{"formula": "monoclinic tungsten molybdenum silicide (W2MoSi6)", "sg": "C2/m", "case": "(100) surface, thickness t = 17.8 Å", "xc": "DFT (PBE)", "mean nearest-neighbour distance [Å]": 2.546, "distance between the top and bottom atomic planes of the slab [Å]": 17.32, "minimum interatomic distance [Å]": 2.360}
{"formula": "Ti5Ge3", "sg": "P63/mcm", "case": "neutral H interstitial, 32-atom cell, Ti-rich", "xc": "optB88-vdW", "remark": "doubtful: it includes the strain energy of another functional's geometry", "formation energy E_f [eV]": -0.5}
{"formula": "IrO2", "sg": "P42/mnm", "case": "neutral N interstitial, 24-atom cell", "xc": "DFT (PBEsol)", "D(E) averaged from about 0.4 eV below to about 0.4 eV above E_F [states/eV per atom]": 0.439}
{"formula": "rhombohedral ordered In0.5Al1.5O3", "sg": "R3", "case": "neutral interstitial Li, 40 atoms per supercell", "xc": "DFT (PBEsol)", "maximum host-atom displacement [Å]": 0.239}
{"formula": "α-cadmium sulfate", "case": "(100) surface, thickness t = 13.0 Å", "xc": "r²SCAN+rVV10", "surface energy [J/m²]": 0.6}
{"formula": "cubic BaTiO3", "sg": "Pm-3m", "observed": "refractive index 2.4 (cubic perovskite, single crystal, paraelectric phase); BaTiO3 (P4mm): electronic permittivity 5.8 (from n squared), size of the birefringence 0.064 (single crystal, at 600 nm)", "xc": "DFT (PBE)", "relative permittivity ε_r (electronic contribution, averaged over directions)": 6.783, "static refractive index n(0) averaged over directions": 2.604, "refractive index difference n_e − n_o": 0.000}
{"formula": "FePtNi", "sg": "P1", "xc": "DFT (r2SCAN)", "calculated E_g [eV]": 0.0}
{"formula": "orthorhombic ordered Mg0.5Zn0.5O", "sg": "Pmn21", "case": "neutral missing Mg atom, in-plane biaxial strain of +0.8%, (001) orientation (parent hexagonal {0001}), 32-atom simulation cell", "xc": "DFT (PBEsol)", "cell spin magnetic moment [μ_B]": 1.999, "maximum site-projected spin moment [μ_B]": 0.298}
{"formula": "MnZn", "sg": "Pm-3m", "case": "(110) surface, 8.5 Å film", "xc": "DFT (PBE)", "remark": "not the ground state", "mean nearest-neighbour distance [Å]": 2.600, "distance between the top and bottom atomic planes of the slab [Å]": 6.783, "minimum interatomic distance [Å]": 2.597}
{"formula": "rhombohedral ordered In1.5Al0.5O3", "sg": "R3", "xc": "DFT (PBE)", "volume [A^3/atom]": 12}
{"formula": "monoclinic cadmium mercury zinc selenide (CdHg2Zn3Se6)", "sg": "Cm", "case": "(010) surface, thickness t = 6.3 Å", "xc": "PBE+D3(BJ)+U", "remark": "doubtful: it includes the strain energy of another functional's geometry", "surface energy [J/m²]": 0.4}
{"formula": "cubic Hf4C3N", "sg": "Pm-3m", "xc": "PET-OMAD-S (machine-learned potential)", "G_VRH [GPa]": 172.1, "polycrystalline Young's modulus (Hill) [GPa]": 416.8, "mixing energy relative to HfN and HfC in the Fm-3m structure [meV atom⁻¹]": -65.21, "Poisson's ratio (Voigt–Reuss–Hill average)": 0.211, "polycrystalline longitudinal elastic wave velocity v_l [km s⁻¹]": 5.966, "transverse acoustic velocity v_T in polycrystalline form [km s⁻¹]": 3.610}
{"formula": "tetragonal lanthanum hydride (La2H5)", "sg": "I41/amd", "case": "neutral missing H atom (12-fold site), 28 atoms per supercell", "xc": "DFT (PBEsol)", "remark": "doubtful: the average over energy may be far from the value at the Fermi level itself, and can even change the other way", "D(E) averaged from about 0.4 eV below to about 0.4 eV above E_F [states/eV per atom]": 0.197}
{"formula": "Cu2ZnSnS4", "sg": "I-4", "xc": "LDA+U", "calculated HOMO-LUMO gap [eV]": 0.476}
{"formula": "monoclinic In6Sn intermetallic", "sg": "C2/m", "case": "(110) surface, thickness t = 9.7 Å", "xc": "revPBE", "D(E) averaged from about 0.2 eV below to about 0.2 eV above E_F [states/eV per atom]": 0.408}
{"formula": "MgCdZn2S4", "sg": "P3m1", "case": "Al substituting for Cd, 1 in 4", "xc": "DFT (r2SCAN)", "unit-cell edge length a [Å]": 3.944, "cell parameter along the c axis [Å]": 12.86, "average of the 4 shortest interatomic distances from the doping site [Å]": 2.283, "per-atom volume change ΔV/V_0 [%]": -0.433}
{"formula": "trigonal ZrTe2 (zirconium ditelluride)", "sg": "P-3m1", "case": "two-dimensional crystal, number of layers: 1", "xc": "DFT-LDA", "workfunction [eV]": 5.1}
{"formula": "Zn4S2SeTe", "sg": "R3m", "case": "neutral Se vacancy, 32-atom cell", "xc": "DFT (PBE)", "average displacement of first-nearest-neighbor atoms away from the defect site [Å]": -0.092, "maximum host-atom displacement [Å]": 1.069}
{"formula": "α-quartz silica", "case": "(0001) surface, thickness t = 7.4 Å", "observed": "bulk SiO2 (P42/mnm): optical gap 8.75 eV (single crystal, 290 K, optical absorption threshold)", "xc": "HSE06@PBE", "calculated smallest direct gap [eV]": 5.359}
{"formula": "1T-cobalt ditelluride", "case": "two-dimensional crystal, 2-layer", "xc": "rev-vdW-DF2", "workfunction [eV]": 5.0}
{"formula": "monoclinic HfO2", "sg": "P21/c", "case": "(001) surface, 10.3 Å film", "xc": "DFT-LDA", "E_vac − E_VBM [eV]": 7.4}
{"formula": "monoclinic zirconium tin sulfide (ZrSn2S6)", "sg": "C2/m", "case": "two-dimensional crystal, number of layers: 1", "xc": "rev-vdW-DF2", "E_vac − E_VBM [eV]": 6.8}
{"formula": "face-centered cubic ruthenium", "case": "(111) surface, thickness t = 4.4 Å", "xc": "DFT (r2SCAN)", "surface energy [J/m²]": 2.4}
{"formula": "tetragonal GeTiO4", "sg": "P-421m", "case": "(100) surface, thickness t = 9.1 Å", "xc": "DFT-LDA", "E_vac − E_VBM [eV]": 8.2}